SnSiC2 in P-4m2 | revPBE | atomic volume 13.4 Å³ per atom
ordered Si$_{0.5}$Ge$_{0.25}$Sn$_{0.25}$ in R3m, rhombohedral | PBE | atomic volume 24.8 Å³ per atom
LiScTeSe in R3m | PBEsol | atomic volume 28.2 Å³ per atom
anticotunnite sodium sulfide | MACE-MPA-0+D3(BJ) (machine-learned potential) | atomic volume 20.4 Å³ per atom [lab value: Na2S (Fm-3m): volume = 23.39 Å³/atom (diffraction)]
SrLa2O4 in Cmcm | PBE | atomic volume 17.7 Å³ per atom
Cu$_{3}$SbSe$_{4}$ in Fmm2, orthorhombic | PBEsol | atomic volume 22.2 Å³ per atom [lab value: Cu3SbSe4 (I-42m): volume = 22.59 Å³/atom (diffraction)]
In$_{2}$S$_{2}$Te in C2, monoclinic | PBE | atomic volume 26.2 Å³ per atom
Ge2SnSiO8 in P1 | SevenNet-0 (machine-learned potential) | atomic volume 18.0 Å³ per atom
Ba$_{3}$SrSc$_{2}$Nb$_{2}$O$_{12}$ in P4mm, tetragonal | PBE | atomic volume 14.2 Å³ per atom
YScTaNbO$_{8}$ in P2, monoclinic | MACE-MPA-0 (machine-learned potential) | atomic volume 12.6 Å³ per atom
InGa$_{2}$AlAs$_{4}$ in Cm, monoclinic | SevenNet-l3i5 (machine-learned potential) | atomic volume 25.2 Å³ per atom
ordered In$_{0.5}$Ga$_{0.5}$S in R3m, rhombohedral | PET-OMAD-S+D3(BJ) (machine-learned potential) | atomic volume 22.4 Å³ per atom